{"compound": "r-BN", "space_group": "R3m", "system": "at 4.5 GPa", "method": "DD-r²SCANH", "calculated smallest direct gap [eV]": 7.157, "lab value": "BN (hexagonal (layered), P63/mmc): smallest direct gap 6.42 eV (film, 300 K, photocurrent excitation spectroscopy)"}
{"compound": "Ga₄N₃P", "space_group": "P3m1", "method": "HSEsol", "calculated band gap [eV]": 0.00}
{"compound": "KSrCO3F", "space_group": "P-6m2", "method": "PBEsol", "energy of formation [eV/atom]": -2.49}
{"compound": "Y₂Sc", "space_group": "Cmcm", "method": "LDA", "volume [Å³/atom]": 27.3}
{"compound": "Ca₃AlGa₂Si₂NbO₁₄", "space_group": "C2", "method": "sX-LDA", "calculated band gap [eV]": 5.24}
{"compound": "Y2ZnGa", "space_group": "Immm", "method": "r²SCAN", "density of states within about 0.4 eV of the Fermi level [states/eV per atom]": 0.569, "highest zone-centre vibration of the computed cell [cm⁻¹]": 190.1}
{"compound": "YHfIrZn", "space_group": "F-43m", "method": "HSE06", "lowest optical phonon at the zone centre (negative if imaginary) [cm⁻¹]": 45.89}
{"compound": "MnPtO₄", "space_group": "I4₁md", "method": "AM05", "density of states within about 0.4 eV of the Fermi level [states/eV per atom]": 0.408, "largest spin moment on one atom [μB]": 2.405}
{"compound": "GaB₄As₂P₂Sb", "space_group": "P1", "method": "PBEsol", "Vickers hardness (empirical estimate) [GPa]": 15.39, "longitudinal speed of sound in a polycrystal [km/s]": 7.247, "transverse speed of sound in a polycrystal [km/s]": 4.536, "elastic Debye temperature [K]": 603.6}
{"compound": "Na₂PtS₂", "space_group": "Immm", "method": "WC", "calculated band gap [eV]": 0.55}
{"compound": "cesium hexachloroniobate(V)", "space_group": "R-3", "system": "at a pressure of 8 GPa", "method": "GAM", "remark": "without LO-TO splitting", "top optical phonon [cm-1]": 378}
{"compound": "NbCu₂", "space_group": "Immm", "method": "r²SCAN", "lowest optical phonon at the zone centre (negative if imaginary) [cm⁻¹]": 125.7}
{"compound": "Mg3Ir2PdIn3", "space_group": "P-62m", "method": "MS-PBEl", "energy of formation [eV/atom]": -0.31}
{"compound": "LaInOSe₂", "space_group": "Aem2", "method": "HSE06", "energy of formation [eV/atom]": -1.95}
{"compound": "Ba2LuPO6", "space_group": "Fm-3m", "system": "+0.8% biaxial strain in the (001) plane", "method": "r²SCAN+rVV10+SOC", "energy relative to the unstrained cell [meV/atom]": 1.609, "mean in-plane stress, positive in tension [GPa]": 2.542}
{"compound": "Zn5S4Te", "space_group": "I-4m2", "method": "r²SCAN+D3(BJ)", "remark": "without LO-TO splitting", "top optical phonon [cm-1]": 326}
{"compound": "PbBrI", "space_group": "R-3m", "system": "under biaxial strain of -2% in the (0001) plane", "method": "LDA", "energy relative to the unstrained cell [meV/atom]": 2.921, "mean in-plane stress, positive in tension [GPa]": -0.673}
{"compound": "EuFeGe3", "space_group": "I4mm", "method": "PBEsol+U+SOC", "calculated band gap [eV]": 0.00}
{"compound": "YLuV2Se8", "space_group": "I-4", "method": "r²SCAN", "remark": "without LO-TO splitting", "top optical phonon [cm-1]": 348}
{"compound": "Sn2TaSb3O12", "space_group": "P1", "method": "r²SCAN", "density [g/cm³]": 7.013, "mean distance to the nearest neighbour [Å]": 1.962, "lattice constant a [Å]": 4.841, "lattice constant b [Å]": 5.529, "lattice constant c [Å]": 8.955, "mean distance from Sb to its 6 nearest neighbours [Å]": 2.001}
{"compound": "Au3AgCu2", "space_group": "P4/mmm", "method": "r²SCAN", "phonon-limited resistivity at 300 K [μΩ cm]": 3.1}
{"compound": "Rb2NaAlCl6", "space_group": "Fm-3m", "method": "HSE06", "calculated band gap [eV]": 5.62}
{"compound": "Y3Sb2Te", "space_group": "P-3m1", "method": "r²SCAN", "energy of formation [eV/atom]": -1.51}
{"compound": "VRuPt2", "space_group": "P4/mmm", "method": "PBEsol", "density of states within about 0.2 eV of the Fermi level [states/eV per atom]": 0.937, "mean Fermi velocity [10⁵ m/s]": 3.388, "spin polarisation near the Fermi level [%]": 30.09, "shear modulus (Hill average) [GPa]": 170.6, "Young's modulus (Hill average) [GPa]": 429.5, "elastic constant C11 [GPa]": 465.4}
{"compound": "AuBiW₂O₈", "space_group": "P-1", "method": "HSE06", "calculated smallest direct gap [eV]": 3.116, "hole mass (harmonic mean over directions) [m_e]": 2.634, "shear modulus (Hill average) [GPa]": 43.05, "Young's modulus (Hill average) [GPa]": 112.8, "Poisson's ratio (Hill average)": 0.310, "longitudinal speed of sound in a polycrystal [km/s]": 4.197}
{"compound": "Pt₃Se₄S₂", "space_group": "C2/m", "method": "rVV10", "bulk modulus [GPa]": 52}
{"compound": "ZrFeRhGa", "space_group": "F-43m", "system": "at a pressure of 12 GPa", "method": "LDA", "remark": "without LO-TO splitting", "top optical phonon [cm-1]": 255}
{"compound": "rock-salt SnP", "space_group": "Fm-3m", "method": "PET-OMAD-S (machine-learned potential)", "volume [Å³/atom]": 20.9}
{"compound": "Pt₅ZnAl₂", "space_group": "Cmmm", "method": "PBEsol", "density of states within about 0.2 eV of the Fermi level [states/eV per atom]": 0.166, "shear modulus (Hill average) [GPa]": 95.47, "Young's modulus (Hill average) [GPa]": 251.4, "Poisson's ratio (Hill average)": 0.317, "longitudinal speed of sound in a polycrystal [km/s]": 4.736, "transverse speed of sound in a polycrystal [km/s]": 2.453}
{"compound": "beta-magnesium silver antimonide", "method": "r²SCAN", "energy of formation [eV/atom]": -0.24}
{"compound": "zinc aluminum selenide", "space_group": "P-42m", "method": "PBEsol+U", "calculated band gap [eV]": 2.07, "lab value": "ZnAl2Se4 (I-4): band gap 3.68 eV (single crystal, 10 K, direct, from A exciton series limit, E||c, excitonic reflection spectra)"}
{"compound": "Au₂HgSnS₃Te", "space_group": "Cm", "method": "vdW-DF3-opt2", "density of states within about 0.2 eV of the Fermi level [states/eV per atom]": 0.122}